* Sr3Al2Hf3O12 [R3]: HISS calculated largest Eg near the Fermi energy 6.659 eV, calculated energy gap between occupied and unoccupied states 6.659 eV
* ScGaAlN3 [Cmc21, #36], neutral point defect Ga_Sc, supercell size: 24 atoms: hybrid DFT (HSE06) calculated largest Eg near the Fermi energy 3.954 eV, calculated energy gap between occupied and unoccupied states 3.954 eV
* pseudobrookite-type magnesium dititanate, vanadium atom occupying a titanium lattice site, substituted fraction x = 1/12: hybrid DFT (HSE06) calculated largest Eg near the Fermi energy 3.434 eV, calculated energy gap between occupied and unoccupied states 3.434 eV, total spin moment per cell 1 μ_B, largest atomic spin magnetic moment 0.793 μ_B [experiment: undoped MgTi2O5 (Cmcm): band gap = 3.6 eV (298 K)]
* trirutile-type nickel tantalate, point defect Pb_Ni, substituted fraction x = 1/4: hybrid DFT (HSE06) calculated largest Eg near the Fermi energy 2.278 eV, calculated energy gap between occupied and unoccupied states 2.278 eV, total spin moment per cell 6 μ_B, largest atomic spin magnetic moment 1.771 μ_B
* K3AlO3 [C2/m], neutral O vacancy (3-fold site), 28-atom cell: hybrid DFT (HSE06) calculated largest Eg near the Fermi energy 2.593 eV, calculated energy gap between occupied and unoccupied states 2.593 eV
* ZrTi4S10 [P-3m1, #164], neutral point defect O_i, supercell size: 45 atoms: r2SCAN0 calculated largest Eg near the Fermi energy 1.304 eV, calculated energy gap between occupied and unoccupied states 1.304 eV
* Pb5S2Se3 [Immm, #71], neutral point defect V_Pb (next to 2 S and 4 Se), supercell size: 30 atoms: hybrid DFT (HSE06) calculated largest Eg near the Fermi energy 1.035 eV, calculated energy gap between occupied and unoccupied states 0.000 eV
* Ag2ZnSiO4 [Pc, #7], point defect Na_Ag (site 2 of 2), substituted fraction x = 1/8: optB88-vdW calculated largest Eg near the Fermi energy 0.812 eV, calculated energy gap between occupied and unoccupied states 0.812 eV
* W2S3Te [P3m1, #156], neutral point defect S_Te (site 2 of 2), supercell size: 36 atoms: HSEsol calculated largest Eg near the Fermi energy 0.349 eV, calculated energy gap between occupied and unoccupied states 0.349 eV
* Mg3HgS4 [Cmmm, #65], neutral point defect V_S (next to 1 Hg and 5 Mg), supercell size: 32 atoms: hybrid DFT (HSE06) calculated largest Eg near the Fermi energy 1.828 eV, calculated energy gap between occupied and unoccupied states 1.828 eV
* Ba2OsH6 [Fm-3m, #225]: r2SCANh calculated largest Eg near the Fermi energy 2.949 eV, calculated energy gap between occupied and unoccupied states 2.949 eV
* Cu3Nb2O8 [P-1, #2]: hybrid DFT (HSE06) (remark: not the ground state; doubtful) calculated largest Eg near the Fermi energy 2.864 eV [experiment: Cu3Nb2O8 (P-1): band gap = 2.5 eV (film, 145 nm, 295 K, UV-vis absorption edge)]
* InGa2P3 [P-4m2, #115], point defect B_Ga (site 2 of 2), substituted fraction x = 1/16: DFT (r2SCAN) calculated largest Eg near the Fermi energy 1.280 eV, calculated energy gap between occupied and unoccupied states 1.280 eV
* SrBi2O4 [C2/m, #12], point defect Ca_Bi (site 2 of 2), substituted fraction x = 1/8: RS-DDH calculated largest Eg near the Fermi energy 1.956 eV, calculated energy gap between occupied and unoccupied states 1.780 eV, total spin moment per cell 1 μ_B, largest atomic spin magnetic moment 0.351 μ_B
* Zr3SnO8 [P-43m], Bi substituting for Sn, 1 in 4: DD-r2SCANH calculated largest Eg near the Fermi energy 2.365 eV, calculated energy gap between occupied and unoccupied states 1.981 eV, total spin moment per cell 1 μ_B, largest atomic spin magnetic moment 0.169 μ_B
* double perovskite Ba2ScSbO6, point defect P_O, substituted fraction x = 1/24: hybrid DFT (HSE06) calculated largest Eg near the Fermi energy 2.204 eV, calculated energy gap between occupied and unoccupied states 0.850 eV, total spin moment per cell 1 μ_B, largest atomic spin magnetic moment 0.351 μ_B [experiment: undoped Ba2ScSbO6 (Fm-3m): band gap = 4.2 eV (powder, diffuse reflectance)]